DFT results

According to HSE06, SrNiAgGa (#160) has a volume of 22.1 Å^3/atom.
At the MS2 level, Na2AgInSe2 (#187) (remark: doubtful: it includes the strain energy of another functional's geometry) shows an E_form of -0.43 eV per atom.
According to PET-MAD-S 1.6 (machine-learned potential), SrCa3Ga2 (#99) has an E_form of -0.33 eV per atom.
According to optB88-vdW, KAgAu2Se2 (#12) has a volume of 28.3 Å^3/atom.
At the r2SCAN level, MgHg2Zn2Se5 (#119) shows an E_form of -0.71 eV per atom.
According to PBEsol, Mg6ZnO7 (#71) (remark: doubtful) has a direction-averaged hole mass mh (harmonic mean) of 2.214 m_0.
According to PBEsol+D3(BJ), rock salt MgO has a volume of 9.3 Å^3/atom. In experiments on MgO (Fm-3m), the volume is 9.34 Å³/atom (diffraction).
At the PBEsol level, CaTi2Se5 (C2) shows a DOS near EF (about ±0.4 eV) of 0.259 states/eV per atom.
At the PBEsol level, NaSr2Nb3O10 (#123) (remark: doubtful) shows a direction-averaged hole mass mh (harmonic mean) of 1.979 m_0.
At the r2SCAN level, ScTlGeI6 (#149) shows a direction-averaged hole mass mh (harmonic mean) of 3.821 m_0.
According to LDA, CoAlSi (P21/m) has a volume of 13.0 Å^3/atom.
According to PBEsol, BaCa2Sb2 (#164) has an incompressibility of 32 GPa.